compound & symmetry & system & method & result & measured \\
\hline
Hg2Zn3Se5 & P21 & - & HSE & computed electronic band gap 1.3 eV & - \\
SiS$_2$ (silicon(IV) sulfide) & Pna2$_1$ & - & r²SCAN & volume per atom 22 Å³ per atom & SiS2 (I-42d): volume 21.34 Å³/atom (diffraction) \\
Hg$_2$GeTe$_4$ & I$\bar{4}$ & temperature: 300 & r²SCAN & maximum directional lattice thermal conductivity at room temperature from the Boltzmann transport equation with r2SCAN 1.18 W/mK; r2SCAN-BTE orientationally averaged lattice thermal conductivity at room temperature in the isotopically pure limit 1.06 W/mK; τ$_{4ph}$⁻¹/τ$_{tot}$⁻¹ for heat-carrying modes (r2SCAN-BTE, T = 300 K) 15.8 %; phonon mean free path at which the normalized cumulative κ$_L$ reaches 0.5 (BTE with r2SCAN, T = 300 K) 67.0 nm; a-axis lattice thermal conductivity at room temperature (r2SCAN, phonon BTE) 1.18 W/mK; lattice thermal conductivity along the b axis at room temperature (BTE, r2SCAN) 1.18 W/mK & thermal conductivity 1 W/(m K) (polycrystal, 323 K, less the electrons' part) \\
Sr$_2$InO(OH)$_3$ & P3m1 & - & r²SCAN & volume per atom 16 Å³ per atom & - \\
AcTe$_3$ & Cmcm & (010) surface plane & r²SCAN+rVV10 & surface energy per unit area 0.2 J m-2 & - \\
Ta3SeS8 & P21/m & - & vdW-DF-cx & density 6.58 g cm⁻³; decomposition energy (negative if stable) -13 meV atom⁻¹; DOS(E$_F$) 0.14 per eV per atom & - \\
Be$_2$H$_2$Se & I$\bar{4}$2d & - & r²SCAN & net magnetization 0.0 μB/atom & - \\
Ga$_4$Al$_5$ & R$\bar{3}$m & - & r²SCAN & formation enthalpy 0.1 eV per atom & - \\